Simulation summary

At the DFT (r2SCAN) level, Cs2K2O5Te (P4_2/mnm) shows a mass density of 4.52 g/cm3, an energy above the lowest-energy combination of other phases of -40 meV per atom and an atomization energy per atom of 3.56 eV/atom. According to hybrid DFT (HSE06), La4Ti3O12 (R-3) has a calculated Eg^dir of 4.65 eV, a mass density of 6.37 g/cm3 and an energy above the lowest-energy combination of other phases of 28 meV per atom. Experiment gives it a band gap of 3.9 eV (powder, diffuse reflectance). According to DFT (r2SCAN), the (111) surface of CsCu3S2 (C2/m) (remark: perhaps lowered by a distortion) has a surface formation energy of 0.34 J m-2. According to DFT (r2SCAN), Al8GaNi2Y3 (Immm) (NM calculation) has a mean atomic volume of 18.0 Å³ per atom. According to r2SCAN+U ΔSCF, scaled to measurement, ClGdO3Se (Pnma) has an est. first 4f-to-5d transition energy of Ce(III) in absorption of 3.70 eV. At the derived from a search for surface states (r2SCAN) level, BeGeN2 (Pna21) (remark: may differ on a face or cut of like energy) shows a semilocal Eg(surface)/Eg(bulk) of 74 %. According to DFT (PBEsol), As2O8PbSr2 (R-3m) has a calculated Eg of 3.82 eV. According to DFT (r2SCAN), Cu4NaSb2 (R-3m) has a calculated Eg of 0.00 eV. At the DFT (r2SCAN) level, the (111) surface plane of AlSbTi6 (Pm-3) shows a surface formation energy of 1.80 J m-2. According to DFT (r2SCAN), Pb5Zr4TiO15 (Cm) has a calculated Eg of 3.32 eV. According to hybrid DFT (HSE06), AgAsO2 (Pbca) has a calculated Eg^dir of 3.35 eV, a calculated band gap in the presence of spin-orbit coupling of 3.32 eV, a mass density of 4.70 g/cm3 and an energy above the lowest-energy combination of other phases of 79 meV per atom. According to DFT (r2SCAN), Bi3NbO7 (C2221) has a ΔHf of -1.83 eV/atom. According to the study of adsorption in HSE06 (starting from r2SCAN's structures), the (111) surface of Ni14ZnSi (I4/mmm) has a hydrogen adsorption energy calculated with the HSE06 hybrid functional of -0.77 eV, a sulfur adsorption energy calculated with the HSE06 hybrid functional of -1.705 eV and an E_ads(H) − E_ads(S) (HSE06) of 0.93 eV. At the DFT (r2SCAN) level, Ti2V2SiC3 (P63/mmc) shows a ΔHf of -0.79 eV/atom. According to r2SCAN+rVV10, interstitial K in MgHg2Se2S (Cmc21) (remark: may include the filling of a band, with the framework broken) has a binding energy Eb of one inserted K atom of 0.38 eV. According to r2SCAN+rVV10, Sc10Se19 (P42/n) has a bulk modulus B of 86 GPa.